formula  symmetry  measured  functional  εs
monoclinic scandium oxyfluoride  P2₁/c  -  r2SCAN  12.3
NaAcS₂  R3̄m  -  r2SCAN  13.3
high-temperature lanthanum borate  -  LaBO3 (Pnma): static permittivity 11.8 (ceramic, at about 15 GHz, sintered at 1300 C)  r2SCAN  14.0
phosphorus pentoxide  Fdd2  -  r2SCAN  4.7
scandium chromate  P2₁3  -  r2SCAN  10.7
Cs₂GeBrCl₃  Aem2  -  r2SCAN+rVV10  14.4
Ca₂LuAsO₆  R3̄  -  r2SCAN  21.8
lead bismuth oxyiodide  I4mm  -  r2SCAN  32.4
KSr₂IO₆  R3̄  -  r2SCAN+rVV10  9.9
LaBiO₂Te  C2/m  -  r2SCAN+rVV10  55.4
LiIn₂Se₃I  Cm  -  r2SCAN+rVV10  8.4
HoCuS₂  Pnma  -  r2SCAN  14.6
corundum-type Mg₄Ta₂O₉  -  static permittivity 11.5 (corundum-type, ceramic, at microwave frequencies)  r2SCAN  11.9
NbNS  P21/m  -  r2SCAN+rVV10  57.7
BeThB₂O₆  P2₁  -  r2SCAN  21.3
LiBiSe2  R-3m  -  PBEsol  71.2
Sr₂H₂IBr  P4mm  -  r2SCAN+rVV10  8.5
cesium tetrafluoroarsenate(III)  P2₁  -  r2SCAN  5.7
La₂TaON₃  I4mm  -  PBEsol  88.1
Na₃Sb(AsF₆)₂F₆  P312  -  r2SCAN  3.9
TlPdPS₄  I4/mcm  -  r2SCAN+rVV10  9.4
Ba₂AgSb  Fm3̄m  -  HSE06  34.6
SbCl2F  P-1  -  r2SCAN+rVV10  8.4
sodium tetrabromoaluminate  I4₁/a  -  r2SCAN+rVV10  8.1
CuGaGe₂P₄  I4̄  -  r2SCAN+rVV10  14.1
Na₂ThP₂  P3̄m1  -  r2SCAN+rVV10  19.8
gallium oxide  P2₁  Ga2O3 (β, monoclinic, C2/m): static permittivity 10  r2SCAN  13.3
Ag₂GaBSe₄  I4̄  -  r2SCAN+rVV10  10.6
YP5O14  C2/c  -  r2SCAN  5.8
SmBiV₂O₈  I4̄m2  -  r2SCAN  25.3
ZnAl2O4 spinel  Fd-3m  static permittivity 8.5 (microwave dielectric measurement)  r2SCAN  8.6
LaTiTaO₆  P2₁2₁2₁  LaTiTaO6 (phase not stated): static permittivity 24.4 (ceramic, microwave frequency)  r2SCAN  56.7